Calculated properties

Co4MnTe6 (R-3), -2% biaxial strain in the (0001) plane by GGA-PBEsol (remark: not the ground state) => lattice strain Δd/d0 of the (0001) planes 2.474 %
Cd2STe (P4/mmm) by MACE-MPA-0 (machine-learned potential) => heat of formation -0.33 eV/atom
PtPd5Lu2Si (Cm) by vdW-DF-cx => calculated VBM–CBM gap 0.00 eV
CsCl-type SrTe (Pm-3m) by M06-SX => calculated smallest valence-to-conduction band gap at the same k-point 1.077 eV, direction-averaged hole mass mh (harmonic mean) 0.279 m_0, optical transition energy (median) 5.486 eV [measured: SrTe (Fm-3m): smallest direct gap 3.6 eV (optical spectroscopy)]